Computed values

| formula | symmetry | theory | remark | result | measured |
|---|---|---|---|---|---|
| Cl8Li6Mn | No. 225 | r²SCAN+U | - | largest local moment 4.48 μ_B; saturation magnetic polarisation Js 0.00 T; energy of the lowest non-ferromagnetic order relative to the ferromagnetic state -1 meV per magnetic atom | - |
| Co5Ni2 | No. 12 | DFT (r2SCAN) | - | largest local moment 1.98 μ_B; saturation magnetic polarisation Js 1.65 T; magnitude of the spin polarization at the Fermi level 67 %; energy of the lowest non-ferromagnetic order relative to the ferromagnetic state 109 meV per magnetic atom | - |
| Ba3Co2O7 | No. 68 | DFT (r2SCAN) | the magnetic order is undecided | largest local moment 2.14 μ_B; saturation magnetic polarisation Js 0.42 T; energy of the lowest non-ferromagnetic order relative to the ferromagnetic state 1 meV per magnetic atom | - |
| CrMnZr | No. 6 | DFT (r2SCAN) | - | largest local moment 3.24 μ_B; saturation magnetic polarisation Js 0.00 T; magnitude of the spin polarization at the Fermi level 23 % | - |
| Dy2Ir3Mn | No. 194 | DFT (r2SCAN) | 4f moments left out | largest local moment 3.47 μ_B; saturation magnetic polarisation Js 0.00 T; magnitude of the spin polarization at the Fermi level 0.00 %; energy of the lowest non-ferromagnetic order relative to the ferromagnetic state -85 meV per magnetic atom | - |
| Tl2MoF5 | Pnma | r²SCAN+U | - | largest local moment 1.71 μ_B; saturation magnetic polarisation Js 0.00 T; energy of the lowest non-ferromagnetic order relative to the ferromagnetic state -20 meV per magnetic atom | - |
| AlGd3O6 | No. 36 | r²SCAN+rVV10 | the magnetic order is undecided | largest local moment 6.85 μ_B; saturation magnetic polarisation Js 0.60 T; energy of the lowest non-ferromagnetic order relative to the ferromagnetic state -4 meV per magnetic atom | - |
| InRh4Sb3Ti4 | No. 215 | DFT (r2SCAN) | - | largest local moment 0.50 μ_B; saturation magnetic polarisation Js 0.10 T; magnitude of the spin polarization at the Fermi level 71 %; energy of the lowest non-ferromagnetic order relative to the ferromagnetic state 12 meV per magnetic atom | - |
| AlO(HNO3)13(XeF2)16(NO3)2(OH)·H2O | No. 8 | r²SCAN+D4 | the magnetic order is undecided | largest local moment 0.72 μ_B; saturation magnetic polarisation Js 0.01 T; magnitude of the spin polarization at the Fermi level 100 % | - |
| ZnCoB4C16N16 | P-3m1 | r²SCAN+rVV10 | the magnetic order is undecided | largest local moment 2.62 μ_B; saturation magnetic polarisation Js 0.06 T; energy of the lowest non-ferromagnetic order relative to the ferromagnetic state 0.0 meV per magnetic atom | - |
| rubidium iron molybdate (RbFeMo2O8) | No. 164 | r²SCAN+U | the magnetic order is undecided | largest local moment 4.05 μ_B; saturation magnetic polarisation Js 0.00 T; energy of the lowest non-ferromagnetic order relative to the ferromagnetic state 0.0 meV per magnetic atom | RbFeMo2O8 (P-3): ordered moment 3.9 μB (for Fe, 2 K, neutron diffraction) |
| Br6HfMn | No. 163 | r²SCAN+rVV10 | - | largest local moment 4.48 μ_B; saturation magnetic polarisation Js 0.00 T; energy of the lowest non-ferromagnetic order relative to the ferromagnetic state -1 meV per magnetic atom | - |
| O12Re2Y5 | No. 12 | DFT (r2SCAN) | the magnetic order is undecided | largest local moment 0.47 μ_B; saturation magnetic polarisation Js 0.00 T; energy of the lowest non-ferromagnetic order relative to the ferromagnetic state 0.0 meV per magnetic atom | - |
| Fe3Ni6Zn | No. 11 | DFT (r2SCAN) | - | largest local moment 3.08 μ_B; saturation magnetic polarisation Js 1.29 T; magnitude of the spin polarization at the Fermi level 50 %; energy of the lowest non-ferromagnetic order relative to the ferromagnetic state 20 meV per magnetic atom | - |
| Br3GdI3Li3 | No. 146 | r²SCAN+rVV10 | the magnetic order is undecided | largest local moment 6.98 μ_B; saturation magnetic polarisation Js 0.28 T; energy of the lowest non-ferromagnetic order relative to the ferromagnetic state 0.0 meV per magnetic atom | - |
| Cu3Li4Mn3O16Sn2 | No. 12 | DFT (r2SCAN) | the magnetic order is undecided | largest local moment 2.55 μ_B; saturation magnetic polarisation Js 0.32 T; magnitude of the spin polarization at the Fermi level 100 %; energy of the lowest non-ferromagnetic order relative to the ferromagnetic state -23 meV per magnetic atom | - |